Calculated properties

Within DFT-r2SCAN, a Ta-for-vanadium substitution (Ta_V) in VNi₃Se₄ (P4̄3m) (1 in 4) is found to have a substitutional energy of 0.22 eV.

Ti₆NbMoC₄ (R3m) was studied in DFT-HSE06, where its DOS within ~0.4 eV of EF equals 0.484 states/eV per atom.

Within revTPSS, TiGe₂O₆ (C222) (remark: doubtful) is found to have an effective mass of electrons of 2.46 m0.

Within r²SCAN+SOC, Si substituting for N (site 3 of 3) in Ga8N3P3Sb2 (P1) (1 in 6) is found to have a DOS within ~0.4 eV of EF of 0.102 states/eV per atom.

Os₂AlInO₈ (P1̄) was studied in DFT (LDA), where its net spin moment equals 0.06 Bohr magnetons per atom.

A (001)-cut slab of TaPd₂ (about 12 Å thick, with Pt for the outermost Pd) was studied in DFT (LDA), where its work function equals 5.75 eV.

A Hf-for-Ca substitution (Hf_Ca) (14-fold site) in SrCa₈Mg₄ (C2/m) (1 in 16) was studied in PET-MAD-S 1.6 (machine-learned potential), where its substitutional energy equals 2.06 eV.

Within DFT-PBEsol, the (110) face of Sc₂InAlN₄ (P4mm) (11.1 Å film) is found to have an ionisation energy of 4.01 eV.

Ta₂WVS₈ (Pmm2) was studied in rVV10, where its DOS within ~0.4 eV of EF equals 0.438 states/eV per atom and its maximum site-projected spin moment equals 1.079 μ_B.

Within DFT-HSE06, a neutral S-on-Hg antisite in HgS (P42/mnm) (32-atom cell) is found to have a calculated HOMO-LUMO gap of 0.366 eV.

Within DFT (LDA), La₂Fe₃ (P3̄m1) (remark: doubtful: it includes the strain energy of another functional's geometry) is found to have an enthalpy of formation of 0.02 eV atom⁻¹.

Within PBEsol+SOC, Gd₂Ti₂O₇ (Fd3̄m) (remark: doubtful) is found to have a maximum site-projected spin moment of 6.730 μ_B and a maximum absolute local orbital moment of 0.017 μ_B. When it is measured, the ordered moment is 6.7 μB (for Gd, give or take 0.1, the largest, on the ordered three quarters of sites, at 0.03 K, by neutron diffraction, on a powder).

Within DFT-HSE06, the (010) surface of Ga3AlN2As2 (Cm) (3.5 Å film) is found to have an electron affinity χ of 2.80 eV.

Within DFT-r2SCAN, a neutral As vacancy in Sn6As2Se3S (P-1) (36-atom cell) is found to have an average nearest-neighbor outward relaxation at the defect site of -0.006 Å and a maximum change in position of a host atom of 0.374 Å.

Within DFT-PBEsol, a Zn-for-Mg substitution (Zn_Mg) (site 5 of 5) in Mg₁₅Y (P6̄m2) (1 in 30) is found to have a DOS within ~0.4 eV of EF of 0.483 states/eV per atom.

CaNiAgGe (P4/nmm) was studied in PET-OMat-S (machine-learned potential), where its enthalpy of formation equals -0.37 eV atom⁻¹.

Within HSE06@PBE, the (112̄0) face of GeS (R3m) (7.5 Å film) is found to have an ionisation energy of 5.18 eV. Experiment gives GeS (orthorhombic layered, Pnma) an ionisation energy of 5.74 eV (XPS).

Within DFT-r2SCAN, a neutral vacant Fe site (Va_Fe) in ZrFeCo₄ (F4̄3m) (24-atom cell) is found to have a DOS within ~0.4 eV of EF of 0.949 states/eV per atom, a spin polarization near the Fermi level of -60.23 %, a total spin magnetic moment of the cell of 31.37 μ_B and a maximum site-projected spin moment of 3.140 μ_B.

Within HSE06+D3(BJ), a S-for-Se substitution (S_Se) in tetradymite-type Sb₂SeTe₂ (R3̄m) (1 in 13) is found to have a calculated HOMO-LUMO gap of 0.175 eV.

Within DFT-r2SCAN, a neutral Sn interstitial in Mg14NiSn (Amm2) (32-atom cell, from the pure elements) (remark: doubtful: a label or description may not fit the structure that was computed) is found to have a formation enthalpy of -0.05 eV.

Within DFT-PBEsol, MgCoB (P4/nmm) is found to have a DOS within ~0.4 eV of EF of 0.275 states/eV per atom.

The (11-20) surface of BaNiF6 (R-3m) (3.7 Å film) was studied in DFT-HSE06, where its electron affinity χ equals 5.98 eV.

A neutral Te vacancy in YScCTe (P63mc) (32-atom cell) was studied in AM05, where its DOS within ~0.4 eV of EF equals 0.378 states/eV per atom.

A La-for-Ba substitution (La_Ba) in BaSrGeO₄ (P2₁/m) (25% La) was studied in DFT-r2SCAN (remark: doubtful: the cells may differ in a second way, such as a distortion that only some of them made, so their differences needn't come from the stated change), where its atomic volume change ΔΩ/Ω0 equals 0.840 %.